Compound & Space group & Theory & Volume [Å³ per atom] & experiment \\
\hline
cubic perovskite lead hafnate & - & r²SCAN & 14.1 & PbHfO3 (Pbam): volume 13.97 Å³/atom (diffraction) \\
Ba6CuAu & P-31c & r²SCAN & 53.2 & - \\
Pr₂₁Fe₈C₁₂Bi₇ & Fm3̄m & r²SCAN & 23.0 & volume 22.19 Å³/atom (293 K, diffraction) \\
Pu₂SrCs₃Cl₉ & P3̄m1 & r2SCAN+U & 36.3 & - \\
Mg5InBi4 & C2/m & r2SCAN+rVV10 & 29.4 & - \\
VNi3Pt12 & P4/mmm & r²SCAN & 14.4 & - \\
ZnAu₃Sr & I4mm & r²SCAN & 22.1 & - \\
Zn₃Sc₃C & Fd3̄m & r²SCAN & 15.9 & - \\
CuNi₃Y₂P₄ & P4̄m2 & r²SCAN & 14.4 & - \\
GaInLiCl₅ & C2/c & r2SCAN+rVV10 & 26.1 & - \\
IrRu₂V₅ & I4/mmm & r²SCAN & 13.4 & - \\
ZnPtSbO6 & P-31c & r²SCAN & 11.3 & - \\
PdYB₄ & I4/mmm & r²SCAN & 11.0 & - \\
HfTlNaF₆ & P3̄1c & r²SCAN & 18.7 & - \\
NpPdTlTe₃ & P2₁/m & r2SCAN+rVV10 & 32.1 & - \\
C₉H₃FMn₂O₆ & C2/c & r2SCAN+rVV10 & 11.3 & volume 11.57 Å³/atom (150 K, diffraction) \\
HgKBC₃N₃Cl & P2₁/c & r²SCAN & 19.7 & - \\
LaRh4Zn8 & I4/mmm & r²SCAN & 15.7 & - \\
AlGaRh₂Ni₂Ti₂ & P4̄m2 & r²SCAN & 13.3 & - \\
V₂AlLaO₈ & P3̄m1 & r²SCAN & 13.6 & - \\
RuCo₃Hf₂ & P6₃/mmc & r²SCAN & 14.3 & - \\
Ti2TaSn & Cmcm & r²SCAN & 17.9 & - \\
GaNiPt₂ & I4/mmm & r²SCAN & 13.8 & - \\
AgSr₂Br₅ & C2/c & r2SCAN+rVV10 & 29.3 & - \\